| Formula | Symmetry | System | Functional | Remark | Result | experiment |
|---|---|---|---|---|---|---|
| PdNa2H4 (1 0 0) surface | #139 | 13.1 Å thick | mTASK | - | calculated electronic band gap 3.93 eV | - |
| AgBrCl | - | neutral Cl vacancy in a sheet, supercell of 36 atoms | DFT-r2SCAN | - | electronic density of states near the Fermi level (within about 0.4 eV) 0.749 states/eV per atom | - |
| SnCrO2 | #166 | - | DFT-HSE06 | - | electronic density of states near the Fermi level (within about 0.4 eV) 0.103 states/eV per atom; spin polarisation in the vicinity of the Fermi level -2.44 %; maximum site-projected spin moment 2.662 μB | - |
| Ba5O4 | I4/m | (100) surface, 8.7 Å film | DFT-r2SCAN | - | electronic density of states near the Fermi level (within about 0.2 eV) 0.399 states/eV per atom | - |
| MgBiO3 | R-3 | - | MACE-MPA-0 (machine-learned potential) | - | volume per atom 13.9 Å³/atom | - |
| InTl2ScBr6 | #146 | - | DFT-HSE06 | - | lattice constant a 8.028 Å; lattice parameter c 20.30 Å | - |
| Bi2Hg | #164 | - | DFT-PBEsol | doubtful: it relaxed to a cell whose proportions differ from the given one's by over 8% | calculated electronic band gap 0.00 eV | - |
| AuCu2 | I4/mmm | - | DFT-HSE06 | - | electronic density of states near the Fermi level (within about 0.2 eV) 0.231 states/eV per atom; mean magnitude of the group velocity on the Fermi surface 12.80 10⁵ m/s | - |
| Hf2GaN | R-3m | (11-20) surface, 6.4 Å film | DFT-PBEsol | - | vacuum work function 3.42 eV | - |
| HfLi2F6 | #162 | neutral F vacancy, 27-atom simulation cell, with respect to the elemental phases | DFT-r2SCAN | - | E_form 7.09 eV | - |
| Pb2Rh | #140 | - | DFT-HSE06 | - | volume per atom 21.8 Å³/atom | volume = 21.64 Å³/atom (diffraction) |
| PbLi2Na2Sb2 | - | (10-11)-oriented film, slab thickness of about 8 Å, indexed in the ordered cell, Li atoms nearest the surface replaced with Cu | DFT-PBEsol | - | calculated electronic band gap 0.37 eV | - |
| In3AlGa2N6 | #1 | - | GW (G0W0 from HSE06) | - | energy at which optical absorption first reaches 10 per micrometre 3.143 eV; reflectivity at 589 nm 20.53 %; index of refraction at 589 nm 2.652; imaginary refractive index (589 nm) 0.104; index of refraction at 193 nm 2.611; imaginary refractive index (193 nm) 0.962 | - |
| Ti2Hf5C7 | #12 | N incorporated on the C sublattice (site 2 of 4), substituted fraction x = 1/21 | r2SCAN+SOC | - | electronic density of states near the Fermi level (within about 0.4 eV) 0.125 states/eV per atom | - |
| ZnAgY4 (1 1 0) surface | #123 | 12.5 Å thick | DFT-r2SCAN | - | vacuum work function 3.04 eV | - |
| CaNi4O8 | R-3m | Se substituting for O (site 1 of 2), 1 in 16 | DFT-HSE06 | - | calculated maximum gap around the Fermi energy 1.303 eV; calculated gap between the highest occupied and lowest unoccupied levels 1.303 eV; total spin magnetic moment of the cell 4 μB; maximum site-projected spin moment 1.701 μB | - |